First-principles data

At the PBE+U level, Cd2V4O9F2 (space group Cm, #8) shows a lattice constant a of 14.90 Å, a lattice constant b of 3.817 Å, a lattice constant c of 10.07 Å and a β of the conventional cell of 132.4 °.
According to DFT-PBE, Pb5STe4 (space group I4/mmm, #139) has a lowest optical phonon at the zone centre (negative if imaginary) of -89.71 cm⁻¹.
According to DFT-PBE, Ag (space group Fm-3m) (+1% uniaxial strain along [001]) has a density of states within about 0.2 eV of the Fermi level of 0.274 states/eV per atom, a mean Fermi velocity of 13.93 10⁵ m/s, an energy relative to the unstrained cell of 0.043 meV/atom and a uniaxial stress, positive in tension of 0.293 GPa.
At the DFT-PBEsol level, WGeSi (space group Cm, #8) shows a shortest distance from Ge to its first shell of neighbours of 2.624 Å and a longest distance from Ge to its first shell of neighbours of 2.717 Å.
At the HSE06@PBE level, Au2ZnSiS4 (space group I-42m, #121) (under 4 GPa) shows a calculated smallest direct gap of 1.456 eV.
At the DFT-PBEsol level, As2O5 (space group Fdd2, #43) ((100) in-plane biaxial strain of +2.4%, no out-of-plane cell relaxation) shows a mean electron effective mass of 0.46 m_e.
At the HSE06@PBE level, a sheet of BiNbS2Se2 (biaxial in-plane strain ε = +4.5%) (remark: doubtful) shows an electron affinity of 4.48 eV.
According to revPBE+D3(BJ), Ga5AlN6 (gallium aluminum nitride) (space group Cm, #8) (-1.2% uniaxial deformation along [010]) has a mean electron effective mass of 0.19 m_e.
At the DFT-PBEsol level, PdNiGeSi (space group Pm, #6) (+2.4% uniaxial deformation along [100]) shows a calculated band gap of 0.00 eV.
According to PBEsol+D3(BJ), CdHgZn2S4 (cadmium mercury zinc sulfide) (space group P3m1, #156) (biaxially strained by +3% in the (0001) plane) has a mean electron effective mass of 0.11 m_e.
According to Stillinger-Weber (force field), CdHgTe2 (cadmium mercury telluride) (space group P3m1, #156) (-0.5% uniaxial deformation along [11-20]) has an energy relative to the unstrained cell of 0.123 meV/atom and a uniaxial stress, positive in tension of -0.237 GPa.
At the r2SCAN0 level, CuInP2Se6 (space group P-31c, #163) shows a calculated smallest direct gap of 2.136 eV.
At the PET-OMat-S (machine-learned potential) level, L12 AuAg3 (space group Pm-3m) shows a volume of 17.8 Å³/atom.
In experiments on Si3N4 (P63/m) at ambient pressure, the electronic permittivity is 4. At the DFT-PBEsol level, β-Si3N4 (under 7.5 GPa) shows a lowest optical phonon at the zone centre (negative if imaginary) of 167.9 cm⁻¹ and a mean electronic relative permittivity of 4.273.
At the revPBE level, a sheet of Bi2As2SeS3Te2 (remark: doubtful) shows an electron affinity of 4.81 eV.
According to DFT (LDA), SrPbTiSnO6 (space group Pmm2) (+3% biaxial strain in the (001) plane) has a longest distance from Sr to its first shell of neighbours of 2.960 Å and a strain normal to the (001) plane of -2.273 %.